- niobium: WC mean density of states in a window of roughly ±0.2 eV centred on EF 1.485 states/eV per atom, mean magnitude of the group velocity on the Fermi surface 5.721 10⁵ m/s, direction-averaged Drude plasma frequency 9.415 eV, ρ0λ averaged over transport directions 3.841 10⁻¹⁶ Ω m²; vs measured: plasma energy 7.91 eV (from infrared Drude fit, optical), product of resistivity and mean free path 3.7 10⁻¹⁶ Ω m² (the empirical constant of Goodman and Kuhn)
- δ-Al₃Ni₂ [P3̄m1, trigonal]: PBEsol ρλ figure of merit for c-axis transport 18.43 10⁻¹⁶ Ω m²
- Ta3NbC4 [P4/mmm]: PET-OMat-S (machine-learned potential) volume per atom 11.3 Å³ per atom
- CdZn3O4 [Cm]: LDA formation enthalpy -1.55 eV atom⁻¹
- lithium niobite (LiNbO₂), ε_biax = -1.5% in the (0001) plane: GW (G₀W₀@PBE) calculated bandgap energy 2.50 eV
- tetragonal lanthanum dicarbide: PBEsol bulk resistivity × MFP, basal plane 14.17 10⁻¹⁶ Ω m², ρλ figure of merit for c-axis transport 9.815 10⁻¹⁶ Ω m²
- AgMo₃ [Pm3̄m, cubic]: MACE-MPA-0 (machine-learned potential) (remark: without LO-TO splitting) maximum zone-center phonon frequency (no LO-TO splitting) 201 1/cm
- Hf₂TaC₃ [P3̄m1, trigonal]: PET-OMat-S (machine-learned potential) (remark: without LO-TO splitting) maximum zone-center phonon frequency (no LO-TO splitting) 650 1/cm
- HfSiC2 [P3m1]: TPSS calculated Eg (direct) 1.323 eV
- TiGe [P63/mmc]: optB88-vdW mean density of states in a window of roughly ±0.2 eV centred on EF 0.318 states/eV per atom
- ordered CdTe₀.₅Se₀.₅ [Cm, monoclinic]: PBEsol S-wave velocity of the polycrystalline material 1.557 km s⁻¹, Debye temperature ΘD from the average sound velocity 165.9 K
- NbHfSi₂ [R3̄m, rhombohedral]: r2SCAN Debye temperature ΘD from the average sound velocity 361.5 K
- rhombohedral bismuth: PET-OMAD-S (machine-learned potential) volume per atom 34.4 Å³ per atom; vs measured: volume 35.38 Å³/atom (diffraction)
- Al₂N [I4₁/amd, tetragonal]: PET-OMat-S (machine-learned potential) lowest optical phonon frequency at Γ (imaginary shown as negative) 242.4 1/cm
- half-Heusler SnPdHf [F4̄3m, cubic]: PBEsol lattice constant a 6.276 Å, mass density 10.84 g/cm^3, avg. NN distance rNN 2.718 Å; vs measured: a = 6.299 Å (diffraction)
- Al₂Ta₃Ti₃ [R32, rhombohedral]: PET-OMat-S (machine-learned potential) formation enthalpy -0.18 eV atom⁻¹
- half-Heusler MgLiAs: PBEsol volume per atom 19.4 Å³ per atom
- Co₂IrTa [P4/mmm, tetragonal]: PBEsol volume per atom 12.7 Å³ per atom
- rhombohedral Sb [R-3m], at 1 GPa: PBEsol calculated bandgap energy 0.00 eV; vs measured: Sb (amorphous) at ambient pressure: band gap 0.1 eV
- CuSrP [P6₃/mmc, hexagonal]: PET-OMAD-S (machine-learned potential) volume per atom 20.1 Å³ per atom
- ScCaGeH [P6̄m2, hexagonal]: PBEsol formation enthalpy -0.58 eV atom⁻¹
- SnAuPdSb [P3m1, trigonal]: PBEsol lowest optical phonon frequency at Γ (imaginary shown as negative) 65.90 1/cm, e-ph resistivity at 300 K (I ∥ ab) 12.81 μΩ-cm, phonon-limited resistivity along the c axis at 300 K 20.42 μΩ-cm, electron-phonon coupling strength λ 0.501, electron mean free path at 300 K 8.388 nm
- Al₂GaAs₂Sb [I4̄m2, tetragonal]: PET-OMAD-S+D3(BJ) (machine-learned potential) formation enthalpy -0.19 eV atom⁻¹
- ordered LaSb₀.₇₅P₀.₂₅ [Pm3̄m, cubic]: PBEsol calculated bandgap energy 0.00 eV